First-principles data

CrNiTe2 (space group P-3m1), -1.5% uniaxial strain along [11-20] / DFT (PBE) / magnetization M: 0.65 Bohr magnetons per atom
Nb$_{3}$Co$_{3}$Ge$_{2}$Si (space group P$\bar{6}$2m), (10$\bar{1}$0) plane strained biaxially by -3% / DFT (PBEsol) / magnetization M: 0.05 Bohr magnetons per atom
MnRhNiSn (space group F$\bar{4}$3m), +3% biaxial strain parallel to (111), zero out-of-plane strain / revPBE / magnetization M: 1.12 Bohr magnetons per atom; vs experiment: unstrained MnRhNiSn (L2_1 Heusler, Fm-3m): saturation moment per atom = 1.01 μB
RuAu$_{4}$ (space group R$\bar{3}$m), (0001) plane strained biaxially by -0.75% / DFT (PBE) / magnetization M: 0.19 Bohr magnetons per atom
bcc Fe (space group Im-3m), +1% biaxial strain in the (001) plane / DFT (LDA) / magnetization M: 1.97 Bohr magnetons per atom; vs experiment: unstrained Fe (Im-3m): saturation moment per atom = 2.22 μB (ground state)
CdMnTe$_{2}$ (space group P3m1) / DFT (r2SCAN) (remark: not the ground state) / magnetization M: 1.25 Bohr magnetons per atom
MnNiSb (space group F$\bar{4}$3m), cell parameters taken from MnPtSb / DFT (PBEsol) / magnetization M: 1.37 Bohr magnetons per atom; vs experiment: unstrained MnNiSb (F-43m): saturation moment per atom = 1.34 μB (polycrystal, 5 K, SQUID magnetometry)
MnSO$_{3}$F (space group P2$_{1}$/c) / DFT (r2SCAN) / magnetization M: 0.67 Bohr magnetons per atom